Simulation summary

A sheet of BiSbSeTe2 (R3m) (3 layers) was studied in PBE+D3 (remark: doubtful), where its electron affinity χ equals 4.5 eV. Within DFT (PBEsol), VZr$_{3}$N$_{4}$ (Cmmm) is found to have an atomic volume of 11 Å³ per atom. Within DFT (PBE), a (11-20)-oriented surface of GaBAs$_{2}$ (R3m) (film thickness 7.5 Å) is found to have an electron affinity χ of 4.3 eV. Within HSE06@PBE, Sn$_{2}$ZnO$_{3}$ (Cm) is found to have a computed electronic band gap of 1.8 eV. Mo$_{3}$W (C2/m) was studied in MACE-MPA-0 (machine-learned potential), where its frequency of the lowest Γ-point optical mode (negative values denote imaginary frequencies) equals 131.0 1/cm. A neutral In vacancy in wurtzite InN (P63mc) (36-atom cell) was studied in DFT (PBE), where its mean outward relaxation of the nearest neighbours around the defect equals 0.251 Å and its maximum host-atom displacement equals 0.291 Å. Within optB88-vdW, neutral V$_{\mathrm{Fe}}$ in iron(III) antimonate (FeSbO$_{4}$) (Cmmm) (calculated in a cell of 24 atoms) (remark: doubtful: the moment doesn't fit the electron count, so bands are partly filled on this k-mesh) is found to have a M$_{tot}$ per cell of 3.751 μ_B and a highest spin magnetic moment among all atomic sites of 2.454 μ_B. Li$_{2}$NaS$_{3}$ (Amm2) was studied in DFT (PBE) (remark: doubtful: the gap is so narrow that the bands may be inverted), where its electron effective mass equals 0.30 m_e. Within r2SCAN meta-GGA, NiCoV$_{2}$Si$_{2}$ (P-4m2) is found to have a highest spin magnetic moment among all atomic sites of 0.552 μ_B. Within r2SCAN meta-GGA, a (001)-oriented surface of B1 yttrium monoselenide (film thickness 11.4 Å) is found to have an E$_{vac}$ − E$_{F}$ of 2.7 eV. The (111) surface of diamond-cubic Ge (Fd-3m) (13.3 Å film, hydrogen-capped) was studied in DFT-LDA, where its computed electronic band gap equals 0.5 eV. A 2D sheet of GaInS$_{2}$ (R3m) (thickness of 2 layers) was studied in PBE+D3 (remark: doubtful), where its VBM depth below vacuum equals 5.8 eV. Within DFT (PBEsol), a neutral Hg vacancy (site 1 of 3) in Cd3Hg3Se2Te4 (P3m1) (36-atom cell, from the pure elements) (remark: doubtful: it includes the strain energy of another functional's geometry) is found to have a ΔE$_{f}$ of 2.2 eV. D022 niobium trialuminide was studied in DFT (PBEsol), where its DOS near E$_{F}$ (about ±0.4 eV) equals 0.151 states/eV per atom. A (100)-oriented surface of NiIrGe$_{2}$ (Pmn2$_{1}$) (film thickness 3.6 Å) was studied in DFT (PBE), where its surface energy σ equals 1.1 J m⁻². Sb$_{\mathrm{Se}}$ in ZnCdSSe (P3m1) (biaxially strained by -1.5% in the ordered crystal's own (0001) plane, 1 out of 9) was studied in PBE+D3(BJ), where its computed occupied-unoccupied gap equals 0.000 eV. A sheet of α-SnS (Pnma) (3 layers) was studied in r2SCAN+rVV10, where its energy of cleavage equals 0.5 J m⁻². Al$_{3}$GaTi$_{2}$Zr$_{2}$ (P2/m) was studied in MACE-MPA-0 (machine-learned potential), where its bulk modulus equals 112 GPa. A (0001)-oriented surface of PbMgLi$_{2}$ (P6$_{3}$/mmc) (film thickness 8.6 Å) was studied in DFT (PBE) (remark: doubtful: it includes the strain energy of another functional's geometry), where its surface energy σ equals 0.3 J m⁻². Within PBE+D3(BJ), a 2D sheet of CdSiS$_{3}$ (P3m1) (thickness of 2 layers) is found to have a mean NN distance of 2.418 Å, a thickness between the outermost atoms of 15.47 Å and an average layer-to-layer distance of 9.220 Å. Co$_{4}$GeSi$_{3}$ (Amm2) was studied in DFT (PBEsol), where its unit cell dimension a equals 3.405 Å, its length of lattice vector b equals 5.545 Å, its c equals 9.545 Å, its density equals 7.234 g/cm^3, its mean NN distance equals 2.332 Å and its mean separation ⟨d⟩ between cobalt and its 6 closest neighbors equals 2.360 Å. Within DFT (PBE), AgCu$_{3}$O$_{2}$ (R-3m) is found to have a density of 6.204 g/cm^3, a mean NN distance of 1.919 Å and a mean separation ⟨d⟩ between copper and its 2 closest neighbors of 1.842 Å. A (001)-oriented surface of NaCl-type lanthanum arsenide (film thickness 9.3 Å) was studied in PBE+D3(BJ) (remark: doubtful), where its DOS near E$_{F}$ (about ±0.2 eV) equals 0.066 states/eV per atom. Within DFT (PBE), the (010) surface of Hf2TiN3 (Immm) (4.5 Å film) is found to have a DOS near E$_{F}$ (about ±0.2 eV) of 0.562 states/eV per atom. Within optB86b-vdW, a (100)-oriented surface of CoFeBaAs$_{2}$ (I-4m2) (film thickness 5.9 Å) (remark: doubtful) is found to have an E$_{vac}$ − E$_{F}$ of 3.8 eV. Within r2SCAN meta-GGA, Pb$_{\mathrm{Mo}}$ in Pt$_{2}$MoW (Pmm2) (1-in-8 replacement) is found to have a DOS near E$_{F}$ (about ±0.4 eV) of 0.585 states/eV per atom. PtNiFe$_{4}$Co$_{6}$ (Fmm2) was studied in DFT (PBEsol), where its ΔE$_{f}$ equals 0.0 eV/atom. Neutral V$_{\mathrm{W}}$ (3-fold site) in Al$_{2}$W$_{3}$Ti$_{3}$C$_{4}$ (P-3m1) (vs. pure elements, 48 atoms/cell) was studied in MACE-MPA-0 (machine-learned potential), where its ΔE$_{f}$ equals 3.5 eV. ZrHfCs$_{4}$I$_{12}$ (R-3m) was studied in PBE+rVV10L, where its computed electronic band gap equals 1.8 eV. Within RPBE, a (010)-oriented surface of GaIn$_{2}$PAs$_{2}$ (Cm) (film thickness 4.2 Å) is found to have an electron affinity χ of 3.4 eV. Within AM05, AgSi$_{4}$ (Fmmm) is found to have a computed electronic band gap of 0.0 eV. As measured, BaO2 (I4/mmm) has a volume of 16.33 Å³/atom (diffraction). tetragonal barium peroxide (I4/mmm) was studied in PET-MAD-S 1.6+D3(BJ) (machine-learned potential), where its atomic volume equals 16 Å³ per atom.